Simulation summary

Cs4KLiFe2F12 (space group R-3m) by HSE → theoretical direct band gap 5.37 eV
Rb8CmO6 (space group P-1) by r2SCAN+rVV10 → theoretical direct band gap 0.69 eV
3R-MoS2 (space group R3m) by HSE → theoretical direct band gap 2.14 eV, theoretical E_g (with SOC) 1.40 eV
MnSeO4 (space group Cmcm) by HSE → theoretical direct band gap 3.94 eV
ZnAl4As4Se (space group R3m) by HSE → theoretical direct band gap 2.48 eV, theoretical E_g (with SOC) 2.05 eV
TlAgNpSe3 (space group Cmcm) by r2SCAN+rVV10 → theoretical direct band gap 1.07 eV, theoretical E_g (with SOC) 0.86 eV
Na3Tl3CdCl8 (space group R-3m) by r2SCAN+rVV10 → theoretical direct band gap 3.70 eV, theoretical E_g (with SOC) 3.09 eV
Ag2Fe2Cl7 (space group P21) by r2SCAN+U+rVV10 → theoretical direct band gap 1.35 eV
PbO (space group Pnma) by HSE → theoretical direct band gap 2.81 eV, theoretical E_g (with SOC) 2.43 eV, theoretical minimum direct band gap with spin-orbit coupling 2.69 eV [measured: PbO (P4/nmm): smallest direct gap = 2.84 eV (300 K, optical absorption); PbO (tetragonal alpha-PbO (litharge), P4/nmm): band gap = 1.8 eV (single crystal, reflectivity)]
KTl2Sc3F12 (space group R-3m) by HSE → theoretical direct band gap 6.79 eV, theoretical E_g (with SOC) 6.36 eV, theoretical minimum direct band gap with spin-orbit coupling 6.40 eV
Hf3N4 (space group R-3m) by HSE → theoretical direct band gap 2.58 eV, theoretical E_g (with SOC) 2.00 eV, theoretical minimum direct band gap with spin-orbit coupling 2.47 eV [measured: Hf3N4 (I-43d): band gap = 2.05 eV (soft X-ray absorption and emission spectroscopy); Hf3N4 (cubic (c-Hf3N4), I-43d): band gap = 1.8 eV]
BaMgBiH (space group P3m1) by HSE → theoretical direct band gap 2.28 eV, theoretical E_g (with SOC) 1.47 eV, theoretical minimum direct band gap with spin-orbit coupling 1.80 eV
Ag2HfTeO6 (space group R3) by HSE → theoretical direct band gap 2.40 eV, theoretical E_g (with SOC) 2.31 eV, theoretical minimum direct band gap with spin-orbit coupling 2.35 eV
La4Au2O9 (space group Pbcn) by HSE → theoretical direct band gap 3.68 eV, theoretical E_g (with SOC) 3.68 eV, theoretical minimum direct band gap with spin-orbit coupling 3.68 eV
TlYV2O8 (space group I-4m2) by r²SCAN → theoretical direct band gap 2.10 eV, theoretical E_g (with SOC) 2.11 eV
Y2PoO2 (space group I4/mmm) by HSE → theoretical direct band gap 2.39 eV, theoretical E_g (with SOC) 1.01 eV, theoretical minimum direct band gap with spin-orbit coupling 1.65 eV
RbGa2I8 (space group C2/m) by r2SCAN+rVV10 → theoretical direct band gap 0.28 eV, theoretical E_g (with SOC) 0.24 eV
Sr4SnO6 (space group R-3c) by GW (G0W0 from r2SCAN) → theoretical direct band gap 5.36 eV, quasiparticle residue at the top of the valence band 0.77, Z factor at the conduction band edge 0.84, theoretical E_g (with SOC) 5.31 eV, theoretical minimum direct band gap with spin-orbit coupling 5.36 eV
Cs2PtTeSe (space group Imm2) by HSE → theoretical direct band gap 2.42 eV, theoretical E_g (with SOC) 1.82 eV, theoretical minimum direct band gap with spin-orbit coupling 2.34 eV
CeNdO2Cl2 (space group P4mm) by r2SCAN+U (remark: 4f levels left out) → theoretical direct band gap 1.47 eV
rock-salt GaN (space group Fm-3m) by HSE → theoretical direct band gap 4.15 eV, theoretical E_g (with SOC) 1.90 eV [measured: GaN (hexagonal, P63mc): band gap = 3.5 eV (0 K), band gap = 3.44 eV (298 K)]
Cs2Np2O7 (space group C2/m) by HSE → theoretical direct band gap 3.16 eV
RbGa3Br8 (space group C2/m) by r2SCAN+rVV10 → theoretical direct band gap 3.48 eV
CaMnO3 (space group R-3) by HSE → theoretical direct band gap 3.97 eV [measured: CaMnO3 (Pnma): band gap = 1.55 eV (onset of optical conductivity)]